* Ba3Cr2O8 [#166]: revPBE+D3 energy of formation -2.49 eV per atom
* wolframite-type FeWO4: PBEsol energy of formation -1.81 eV per atom [lab value: formation enthalpy -276 kcal/mol (298 K)]
* NaFeO2 [#33]: PBE+U energy of formation -1.80 eV per atom [lab value: formation enthalpy -698.3 kJ/mol (orthorhombic, 298 K)]
* Fe4O5 [#63]: vdW-DF3-opt2 energy of formation -1.26 eV per atom
* ZrSeS [#156]: r²SCAN energy of formation -1.69 eV per atom
* ferroelectric LiNbO3: vdW-DF-cx energy of formation -2.67 eV per atom [lab value: formation enthalpy -1338 kJ/mol]
* CdCl2 [#166]: r²SCAN energy of formation -1.38 eV per atom [lab value: formation enthalpy -389 kJ/mol (C19, 298 K)]
* K2Hg3Sn2S8 [#41]: r2SCAN0 energy of formation -0.70 eV per atom
* hexagonal Laves phase GdRu2: r²SCAN energy of formation -0.25 eV per atom [lab value: formation enthalpy -65.1 kJ/mol (powder, direct synthesis calorimetry)]
* low-temperature GeS2 [#43]: rVV10 energy of formation -0.31 eV per atom [lab value: GeS2 (P21/c): formation enthalpy -125 kJ/mol (at 298 K, by fluorine bomb calorimetry)]
* CrVO4-type InVO4: LDA energy of formation -2.31 eV per atom
* Nb2CAs MAX phase: MS2 energy of formation -0.71 eV per atom
* Th3P4-type La3Te4: r²SCAN energy of formation -1.86 eV per atom
* rhombohedral CsGeI3: r2SCAN-L energy of formation -0.91 eV per atom
* CdSiO3 [P21/c]: SCAN energy of formation -2.37 eV per atom [lab value: formation enthalpy -1189 kJ/mol (monoclinic, 298 K)]
* CaZnOS [#186]: PBE energy of formation -1.88 eV per atom
* Al2Mo3O12 [P21/c]: LDA energy of formation -2.55 eV per atom
* Rb2CO3 [#14]: HSEsol energy of formation -1.84 eV per atom [lab value: formation enthalpy -1136 kJ/mol (298 K)]
* CaMg2 [#194]: SCAN energy of formation -0.11 eV per atom [lab value: formation enthalpy -38.911 kJ/mol (298 K)]
* BaIn2O4 [#14]: LDA energy of formation -2.19 eV per atom
* C14 HfMn2 [P63/mmc]: HSE06 energy of formation 0.00 eV per atom [lab value: formation enthalpy -60.9 kJ/mol (powder, high-temperature direct synthesis calorimetry)]
* Ce2O3 [P-3m1]: revPBE energy of formation -3.14 eV per atom [lab value: formation enthalpy -1821.3 kJ/mol (298 K)]
* BiTeCl [#186]: HSE06+D3 energy of formation -0.64 eV per atom [lab value: formation enthalpy -165 kJ/mol (give or take 0.023, at 298 K, from vapour pressures)]
* Tl2TeBr6 [#128]: r²SCAN energy of formation -0.70 eV per atom